According to LDA, ZrS2 (space group P-3m1) ((0001) biaxial strain, ε∥ = -2.25%, ε⊥ = 0) has a theoretical lowest direct bandgap of 1.198 eV.
According to GGA-PBEsol, InAl2N3 (space group Cm) has a theoretical lowest direct bandgap of 1.619 eV.
According to WC, Li2CdZnF6 (space group R3) (uniaxially strained by +2.4% along [11-20]) has a theoretical lowest direct bandgap of 3.998 eV.
At the HSE06@PBE level, WMoO6 (space group Pc) (+3.6% shear, axes [001] and [010]) shows a theoretical lowest direct bandgap of 3.348 eV.
According to optB86b-vdW, WCrS4 (space group P-6m2) (remark: doubtful: the gap is so narrow that the bands may be crossed or inverted) has a theoretical lowest direct bandgap of 0.457 eV.
According to GGA-PBEsol, BaSrTi2O6 (space group Cm) (+2% (001) biaxial strain) has a theoretical lowest direct bandgap of 2.576 eV. Measurements on BaSrTi2O6 (alloy, Pm-3m) find a smallest direct gap of 3.96 eV (film, optical transmittance).
According to r²SCAN, cubic RbPbI3 has a theoretical lowest direct bandgap of 1.707 eV.
According to HSE06, LiCuIn2Se4 (space group I-4) (-3.6% biaxial strain in the (001) plane, other dimensions held) has a theoretical lowest direct bandgap of 1.509 eV. In experiments on unstrained LiCuIn2Se4 (alloy, I-42d), the band gap is 1.5 eV.